Calculated properties

Task: estimate the DFT (PBEsol) result for RbPrSe2 in R-3m, #166 (+2.4% biaxial strain in the (10-10) plane).
Answer: volume 33 Å³ per atom
Experimentally, unstrained RbPrSe2 (R-3m) has a volume of 32.34 Å³/atom (153 K, diffraction).

Q: What does vdW-DF-C09 give for LiNbIrIn in F-43m, #216?
A: The bulk modulus is 177 GPa.

Task: estimate the PET-OMAD-S (machine-learned potential) result for Mg4CuGa in I422, #97 (+0.8% biaxial strain in the (110) plane).
Answer: energy relative to the unstrained cell 0.572 meV/atom and mean in-plane stress, positive in tension 0.661 GPa

Task: estimate the DFT (r2SCAN) result for Hf2Zr3N4 in P-3m1 (+3% biaxial strain in the (0001) plane) (remark: doubtful: the average over energy may be far from the value at the Fermi level itself, and can even change the other way).
Answer: density of states within about 0.2 eV of the Fermi level 0.437 states/eV per atom

Q: What does hybrid DFT (HSE06) give for Ba4Cu2S5O in C2/m, #12 (remark: doubtful: it includes the strain energy of another functional's geometry)?
A: The energy of formation is -1.6 eV per atom.

Q: What does GW (G0W0 from r²SCAN) give for SnO2 in C2/m, #12?
A: The calculated smallest direct gap is 3.356 eV.
Measurements on SnO2 (P42/mnm) find a band gap of 3.54 eV.

Q: What does PET-OMat-S (machine-learned potential) give for Au2ZnSiS3Se in Cm (remark: without LO-TO splitting)?
A: The top optical phonon is 491 cm⁻¹.

Task: estimate the DFT (PBEsol) result for AgAuZnSiS4 in I-4, #82 (+2% biaxial strain in the (001) plane, other dimensions held).
Answer: energy relative to the unstrained cell 7.188 meV/atom and mean in-plane stress, positive in tension 2.860 GPa